Simulation summary

Experiment gives PtTe2 (P-3m1) a volume of 24.43 Å³/atom (diffraction).
Q: What does rev-vdW-DF2 give for PtTe$_{2}$ [P-3m1, #164]?
A: The volume is 25.1 Å³ per atom.

Q: What does r²SCAN give for ZrTi3N4 [Cmmm]?
A: The volume is 10.2 Å³ per atom.

Task: estimate the r²SCAN result for BaTbSb [I4/mmm, #139].
Answer: volume 36.4 Å³ per atom

Q: What does r2SCAN+rVV10 give for MoTeSe [P-3m1, #164]?
A: The volume is 23.5 Å³ per atom.

Task: estimate the r2SCAN+rVV10 result for Ni2HoB [Pnma].
Answer: volume 12.4 Å³ per atom

Q: What does r²SCAN give for Sb$_{4}$S$_{3}$ [Pnma, #62]?
A: The volume is 33.6 Å³ per atom.

Q: What does r2SCAN+rVV10 give for Ag$_{2}$BeSiSe$_{4}$ [I-4, #82]?
A: The volume is 22.0 Å³ per atom.

In experiments on TaSbO4 (Pnna), the volume is 13.37 Å³/atom (diffraction).
Q: What does HSE06 give for TaSbO$_{4}$ [Pnna, #52]?
A: The volume is 13.7 Å³ per atom.

Task: estimate the r²SCAN result for breathing pyrochlore CuInCr$_{4}$S$_{8}$.
Answer: volume 18.2 Å³ per atom

Task: estimate the HSE06+D3 result for InSe [R3m, #160].
Answer: volume 28.1 Å³ per atom

Task: estimate the r²SCAN result for LaMgSnH [P4/nmm, #129].
Answer: volume 21.4 Å³ per atom

Task: estimate the r2SCAN+rVV10 result for Ag2CdSiTe3Se [Cm].
Answer: volume 29.4 Å³ per atom

Experiment gives FeCo (Pm-3m) a volume of 11.66 Å³/atom (diffraction).
Task: estimate the r²SCAN result for FeCo [Fd-3m, #227].
Answer: volume 11.3 Å³ per atom

Task: estimate the r²SCAN result for Sc$_{2}$GaP [Cmcm, #63].
Answer: volume 19.5 Å³ per atom

Task: estimate the r2SCAN+rVV10 result for Hf$_{3}$N [P6$_{3}$22, #182].
Answer: volume 17.2 Å³ per atom

Task: estimate the r²SCAN result for Mg$_{2}$In$_{2}$S$_{5}$ [P-3m1, #164].
Answer: volume 22.7 Å³ per atom